{"formula": "Pb₃Ti₂SnO₉", "sg": "Cm", "xc": "DFT-r2SCAN", "average volume per atom [Å³/atom]": 13.0}
{"formula": "ScPt3Ge", "sg": "P4mm", "xc": "PBEsol+U", "average volume per atom [Å³/atom]": 17.8}
{"formula": "Ta₅Mn", "sg": "Cmmm", "case": "ε_biax = -1.5% in the (001) plane", "xc": "DFT-PBEsol", "average volume per atom [Å³/atom]": 16.2}
{"formula": "La₂S₂HF", "sg": "Ama2", "xc": "DFT-r2SCAN", "average volume per atom [Å³/atom]": 19.0}
{"formula": "Cu₃AgZn₂Si₂Te₈", "sg": "C2", "case": "ε_biax = -0.5% in the (010) plane", "xc": "DFT-r2SCAN", "average volume per atom [Å³/atom]": 27.3}
{"formula": "SnTe", "sg": "P6₃/mmc", "case": "wurtzite input cell", "xc": "DFT-r2SCAN", "average volume per atom [Å³/atom]": 40.4, "experimental value": "SnTe (Fm-3m): volume = 31.11 Å³/atom (diffraction)"}
{"formula": "VCrPt₆", "sg": "P-6m2", "xc": "MACE-MPA-0 (machine-learned potential)", "average volume per atom [Å³/atom]": 14.9}
{"formula": "Zn₆SSe₂Te₃", "sg": "Aem2", "xc": "DFT-PBEsol", "average volume per atom [Å³/atom]": 24.5}
{"formula": "ThCr2Si2-type BaPd₂As₂", "sg": "I4/mmm", "case": "at a pressure of 3 GPa", "xc": "OFR2", "average volume per atom [Å³/atom]": 20.1}
{"formula": "Cr2NbVO8", "sg": "P2/m", "xc": "MACE-MPA-0 (machine-learned potential)", "average volume per atom [Å³/atom]": 10.8}
{"formula": "Co₂AlSn", "sg": "P4/mmm", "case": "P4/mmm ordering, 33% unlike pairs", "xc": "DFT-PBEsol", "average volume per atom [Å³/atom]": 13.1}
{"formula": "In₄PAsSb₂", "sg": "I-42m", "xc": "DFT-r2SCAN", "average volume per atom [Å³/atom]": 31.0}
{"formula": "VMo₂PtTe₈", "sg": "P2/m", "xc": "r2SCAN+rVV10", "average volume per atom [Å³/atom]": 26.6}
{"formula": "CoPdNi", "sg": "Imm2", "case": "ε_biax = -1.6% in the (001) plane", "xc": "DFT-PBEsol", "average volume per atom [Å³/atom]": 11.7}
{"formula": "BaHSeI", "sg": "P6₃mc", "xc": "DFT-PBEsol", "average volume per atom [Å³/atom]": 33.9}
{"formula": "rocksalt YAs", "sg": "Fm-3m", "xc": "DFT-HSE06", "average volume per atom [Å³/atom]": 24.6, "experimental value": "volume = 24.21 Å³/atom (diffraction)"}
{"formula": "Ba3V2O7", "sg": "I4/mmm", "xc": "DFT-PBEsol", "remark": "doubtful", "average volume per atom [Å³/atom]": 13.3}
{"formula": "CuCd2ScTe4", "sg": "Aem2", "xc": "PET-OMAD-S (machine-learned potential)", "average volume per atom [Å³/atom]": 31.8}
{"formula": "VW3Se8", "sg": "Pmm2", "case": "-1% biaxial strain in the (010) plane", "xc": "GFN1-xTB (tight binding)", "average volume per atom [Å³/atom]": 17.7}
{"formula": "Cu₂MnHfS₄", "sg": "I-42m", "case": "ε_biax = -1% in the (010) plane", "xc": "DFT-PBEsol", "average volume per atom [Å³/atom]": 19.2}
{"formula": "Ge5Si4C", "sg": "Imm2", "xc": "DFT-PBEsol", "average volume per atom [Å³/atom]": 18.9}
{"formula": "Sr₃Rh₇Cu₂", "sg": "R-3m", "case": "at a pressure of 2.5 GPa", "xc": "PET-OMat-S (machine-learned potential)", "average volume per atom [Å³/atom]": 17.8}
{"formula": "C₁₀H₈N₂", "sg": "P2₁/c", "xc": "r2SCAN+D3(BJ)", "average volume per atom [Å³/atom]": 10.1, "experimental value": "volume = 10.67 Å³/atom (100 K, diffraction)"}
{"formula": "HfZr₃Mo₂Si₄", "sg": "Amm2", "case": "ε_biax = -2% in the (001) plane", "xc": "DFT-HSE06", "average volume per atom [Å³/atom]": 16.4}